We ran GGA-PBE on ordered Ge<sub>0.5</sub>Si<sub>2.5</sub>N<sub>4</sub> (space group Pm) (-1.5% [010] uniaxial strain) and found that its atomic volume is 10.8 Å³/atom.

When HfPtS4 (space group P2/m) (-3% uniaxial strain along [001]) is calculated with MACE-MPA-0+D3(BJ) (machine-learned potential), the atomic volume is 19.6 Å³/atom.

When ordered W<sub>0.75</sub>Mo<sub>0.25</sub>Te<sub>2</sub> (space group P-6m2) (+2.4% [11-20] uniaxial strain) is calculated with rev-vdW-DF2, the atomic volume is 25.8 Å³/atom.

We ran MACE-MPA-0 (machine-learned potential) on YNbO<sub>4</sub> (yttrium niobate) (space group P2<sub>1</sub>/c) and found that its atomic volume is 13.6 Å³/atom. When YNbO4 (C2/c) is measured, the volume is 12.22 Å³/atom (diffraction).

When CuInO<sub>2</sub> (copper indium oxide) (space group P4mm) is calculated with PBE+D3(BJ), the atomic volume is 12.3 Å³/atom. As measured, CuInO2 (R-3m) has a volume of 13.60 Å³/atom (diffraction).

We ran SevenNet-l3i5 (machine-learned potential) on Mg<sub>7</sub>La (space group P4/mmm) and found that its atomic volume is 25.5 Å³/atom.

When ordered In<sub>0.25</sub>Al<sub>0.75</sub>N (space group Pm) is calculated with GGA-PBEsol, the atomic volume is 11.6 Å³/atom.

When ordered Hg<sub>0.5</sub>Cd<sub>0.5</sub>S<sub>0.5</sub>Te<sub>0.5</sub> (space group R3m) is calculated with Stillinger-Weber (force field), the atomic volume is 29.1 Å³/atom.

When MgCoGeO4 (space group Imma) (+1% biaxial strain in the (010) plane) is calculated with rigid-ion Morse (force field), the atomic volume is 10.6 Å³/atom.

We ran GFN1-xTB (tight binding) on Mo2CoS4 (space group C2/m) (+1.5% biaxial strain in the (001) plane) and found that its atomic volume is 16.3 Å³/atom. In experiments on unstrained Mo2CoS4 (C2/m), the volume is 15.82 Å³/atom (diffraction).

We ran r²SCAN+D3(BJ) on MoSeS (molybdenum sulfide selenide) (space group P-3m1) and found that its atomic volume is 19.1 Å³/atom.

We ran SevenNet-l3i5 (machine-learned potential) on CdZrH<sub>6</sub> (space group R-3m) and found that its atomic volume is 8.1 Å³/atom.